Simulation summary

compound  symmetry  case  expt.  functional  remark  result
rock-salt zirconium nitride  Fm-3m  -  bulk modulus = 249 GPa (cubic rocksalt)  PET-OMat-S (machine-learned potential)  -  bulk modulus B 239 GPa
MoMnP2  P-6m2  P = 3 GPa  -  rVV10  -  density of states within about 0.4 eV of the Fermi energy 0.511 states/eV per atom; maximum local spin moment 1.437 μB
PbCu2GeS4  I-4  +2.4% biaxial strain in (001), no Poisson relaxation  -  r2SCAN  doubtful  m_e* 0.52 m_0
Zr5HfN6  Cm  -  -  PBEsol  -  density of states within about 0.4 eV of the Fermi energy 0.257 states/eV per atom
TiO2  P3221  +0.8% biaxial strain in the (0001) plane  unstrained TiO2 (P42/mnm): volume = 10.41 Å³/atom (diffraction)  PBE  -  volume per atom 20.3 Å³/atom
ZrPtS2Se2  -  sheet, +4.5% uniaxial strain along a shortest lattice vector  -  r2SCAN  -  calculated minimum direct band gap 1.260 eV
Ga3InAl2N3As3  P31m  -  -  r2SCAN  -  volume per atom 17.0 Å³/atom
GaInO3 II  -  -  GaInO3 (β-Ga2O3 type, C2/m): band gap = 3.3 eV (approximate)  GW (G0W0 from PBE)  -  calculated E_g 2.90 eV
In2AlGa3N6  P31m  ε_[1-100] = +3%, uniaxial  -  HSE06@PBE  -  calculated E_g 2.25 eV
PtZrSi2  Pmn21  +3% isotropic strain within the (001) plane  -  PW91  -  calculated E_g 0.00 eV
VGaC2  P63mc  -  -  PBEsol  -  volume per atom 11.8 Å³/atom
ordered Sn1.5Si1.5N4  Pm  +2.4% biaxial strain in (010), no Poisson relaxation  -  revTPSS  -  m_e* 0.25 m_0
VTaO5  P21/m  -  -  PBEsol  -  calculated minimum direct band gap 1.718 eV
AlBN2  Pmmn  -  -  GW (G0W0 from PBE)  -  calculated minimum direct band gap 5.025 eV
Pb4Sn2P2O13  Imm2  -  -  PBE  -  calculated minimum direct band gap 1.461 eV
beta-tin silicon  I41/amd  -  -  LAK  -  density of states within about 0.2 eV of the Fermi energy 0.321 states/eV per atom; mean magnitude of the group velocity on the Fermi surface 13.17 10⁵ m/s
Al2LuLaO6  R3  +0.5% isotropic strain within the (0001) plane  -  PBE  -  lattice parameter a 5.359 Å; unit cell dimension c 13.10 Å; density 7.092 g/cm^3; mean nearest-neighbour distance 1.993 Å; minimum distance from Al to its nearest neighbors 1.906 Å; maximum distance from Al to its first-shell neighbors 1.965 Å
BiSbTe3  Cm  Cm order with 41% unlike pairs  -  PBE+D3(BJ)  -  enthalpy of formation -0.18 eV atom⁻¹
ordered Cd0.8Zn0.2Te  Imm2  -3% biaxial strain in (001), no Poisson relaxation  Cd0.8Zn0.2Te (alloy, F-43m): optical gap = 1.57 eV (300 K, transmission cut-on energy, optical transmission)  HSE06@PBE  -  calculated E_g 1.61 eV
AsSbSeTe2  -  free-standing 2D crystal, strained +6% along both in-plane axes  -  PBEsol  -  valence band maximum below the vacuum level 5.31 eV
SbVS4  P-6m2  -  -  r2SCAN  -  magnetic moment per atom 0.17 μB/atom
B1 sodium hydride  -  +1% isotropic strain within the (001) plane  -  LDA  -  lowest ω_opt(Γ) (< 0 if imaginary) 522.0 cm⁻¹; average high-frequency dielectric constant 3.339
NbWS2Se2  P3m1  -  -  optB88-vdW  without LO-TO splitting  highest phonon wavenumber at q = 0 (without LO–TO splitting) 390 cm⁻¹
TiCaO2Se  Pmm2  -  -  SevenNet-0 (machine-learned potential)  doubtful: it relaxed to a cell whose proportions differ from the given one's by over 8%; without LO-TO splitting  highest phonon wavenumber at q = 0 (without LO–TO splitting) 798 cm⁻¹
rutile germanium dioxide  -  +0.8% isotropic strain within the (001) plane  unstrained GeO2 (rutile, P42/mnm): band gap = 4.68 eV (10 K, optical absorption)  PBE0  -  calculated E_g 3.74 eV
TlMn2V  Fm-3m  -  -  PBE  doubtful  density of states within about 0.2 eV of the Fermi energy 0.676 states/eV per atom; mean magnitude of the group velocity on the Fermi surface 2.921 10⁵ m/s; spin polarisation of the electronic states near the Fermi level 3.00 %; maximum local spin moment 2.870 μB
Nb3TiC2N2  P-6m2  -  -  PBE  -  density of states within about 0.2 eV of the Fermi energy 0.434 states/eV per atom; VRH shear modulus G 123.7 GPa; Young's modulus (Voigt–Reuss–Hill average) 324.9 GPa; single-crystal elastic constant C11 535.9 GPa; single-crystal elastic constant C12 172.7 GPa; single-crystal elastic constant C13 152.0 GPa
Nb2TaN3  P-3m1  P = 10 GPa  -  PBE  -  calculated E_g 0.00 eV
cinnabar-type HgTe  P3121  -  HgTe (F-43m): density = 8.17 g/cm³  PBEsol  -  density 10.03 g/cm^3; mean nearest-neighbour distance 2.968 Å; lattice parameter a 4.253 Å; unit cell dimension c 10.41 Å; average distance from the Te site to its 6 nearest neighbors 3.007 Å
Pb2SSe  R-3m  -  PbS0.5Se0.5 (alloy, Fm-3m): band gap = 0.33 eV (300 K)  r2SCAN  -  calculated minimum direct band gap 0.500 eV
Sn2Pb6Se3Te5  Amm2  -  -  GFN1-xTB (tight binding)  without LO-TO splitting  highest phonon wavenumber at q = 0 (without LO–TO splitting) 184 cm⁻¹
pyrite-type CdSe2  Pa-3  -  -  PBEsol  -  enthalpy of formation -0.32 eV atom⁻¹